- orthorhombic Ti$_{2}$TaVS$_{8}$ (titanium tantalum vanadium sulfide) (space group Cmm2, No. 35): DFT (PBE) (remark: doubtful: it includes the strain energy of another functional's geometry) formation enthalpy -0.98 eV atom⁻¹
- A15 Nb$_{3}$Si (space group Pm$\bar{3}$n, No. 223), at 2 gigapascals: rSCAN DOS within ~0.2 eV of E$_{F}$ 1.263 states/eV per atom
- rhombohedral BiSbSTe$_{2}$ (space group R3m, No. 160): PBE+D3(BJ) conduction-band effective mass 0.18 m_0
- orthorhombic Ba$_{2}$CdHgS$_{4}$ (barium cadmium mercury sulfide) (space group Pmn2$_{1}$, No. 31): DFT (PBEsol) conduction-band effective mass 0.27 m_0
- tetragonal intermetallic Mo$_{5}$RuAl$_{2}$ (space group P$\bar{4}$m2, No. 115), (110) in-plane biaxial strain of +1.6%: SCAN (remark: doubtful) DOS within ~0.2 eV of E$_{F}$ 0.570 states/eV per atom
- ReNi4 (space group I4/m): DFT (PBE) (remark: doubtful: it includes the strain energy of another functional's geometry) formation enthalpy -0.05 eV atom⁻¹
- gamma-titanium aluminide: PBE+rVV10L lowest q = 0 optical phonon frequency ν$_{opt}$ (minus sign if imaginary) 266.2 cm⁻¹
- WMo (space group Cmmm): DFT (PBE) (remark: without LO-TO splitting) highest Γ-point phonon frequency 242 cm⁻¹
- orthorhombic intermetallic MgAl$_{3}$ (space group Cmmm, No. 65), (001) in-plane biaxial strain of +3%: DFT (PBEsol) (remark: doubtful) E(ε) − E(0) 8.566 meV/atom
- wurtzite zinc telluride (space group P6$_{3}$mc, No. 186): PBEsol+D3 C$_{33}$ 101.1 GPa, C$_{44}$ 17.27 GPa
- tetragonal ZrSi$_{5}$N$_{8}$ (space group I$\bar{4}$, No. 82): GLLB-SC (remark: doubtful) hole eff. mass (directional harmonic avg.) 1.842 m_0
- AuTlSe2 (space group I-4m2): DFT (PBEsol) DOS within ~0.2 eV of E$_{F}$ 0.699 states/eV per atom, mean magnitude of the group velocity on the Fermi surface 4.360 10⁵ m/s
- monoclinic intermetallic Pt$_{2}$NiCd (space group C2/m, No. 12), (010) in-plane biaxial strain of +1%: DFT-LDA cell volume per atom 14.6 Å^3/atom
- tetragonal CdZnO$_{2}$ (cadmium zinc oxide) (space group P$\bar{4}$m2, No. 115): optB88-vdW cell volume per atom 14.4 Å^3/atom
- monoclinic Co$_{3}$Ni$_{2}$Si$_{10}$ (cobalt nickel silicide) (space group C2/m, No. 12), (001) in-plane biaxial strain of +1.2%: MACE-MPA-0 (machine-learned potential) cell volume per atom 13.2 Å^3/atom
- wurtzite cadmium sulphide: DFT (PBEsol) lowest q = 0 optical phonon frequency ν$_{opt}$ (minus sign if imaginary) 41.83 cm⁻¹
- rhombohedral SiGe (space group R$\bar{3}$m, No. 166), under uniaxial strain of +1% in the [0001] direction: Tersoff (force field) cell volume per atom 21.4 Å^3/atom
- trigonal Cd$_{2}$SeTe (space group P3m1, No. 156): DFT (PBEsol) C$_{33}$ 75.59 GPa, C$_{44}$ 11.73 GPa, Voigt-Reuss-Hill Poisson ratio ν$_{VRH}$ 0.361, polycrystalline longitudinal sound velocity 3.355 km/s, transverse acoustic velocity v$_{T}$ in polycrystalline form 1.564 km/s, Debye temperature from elastic wave velocities 166.6 K
- trigonal GeSi$_{14}$C (space group P3m1, No. 156), under uniaxial strain of +0.8% in the [11$\bar{2}$0] direction: DFT (PBEsol) DOS within ~0.4 eV of E$_{F}$ 0.077 states/eV per atom, E(ε) − E(0) 0.478 meV/atom, axial stress under uniaxial loading (tensile positive) 1.081 GPa
- monoclinic Al$_{2}$B$_{3}$N$_{5}$ (space group C2, No. 5): DFT (PBEsol) computed minimum direct band gap 3.670 eV
- φ-AgIn$_{2}$ (space group I4/mcm, No. 140), (100) in-plane biaxial strain of +1.2%: DFT (PBE) cell volume per atom 24.0 Å^3/atom; vs expt.: unstrained AgIn2 (I4/mcm): volume 22.17 Å³/atom (diffraction)
- orthorhombic intermetallic Au$_{2}$AgSn (space group Amm2, No. 38): r2SCAN+D3(BJ) DOS within ~0.2 eV of E$_{F}$ 0.257 states/eV per atom
- trigonal HfTiS$_{4}$ (hafnium titanium sulfide) (space group P$\bar{3}$m1, No. 164), (0001) in-plane biaxial strain of -1%: DFT-LDA E(ε) − E(0) 2.575 meV/atom, mean in-plane stress σ$_{∥}$ (positive = tensile) -1.768 GPa
- monoclinic intermetallic W$_{7}$Mo (space group C2/m, No. 12), (001) in-plane biaxial strain of +0.5%: DFT (PBE) cell volume per atom 16.2 Å^3/atom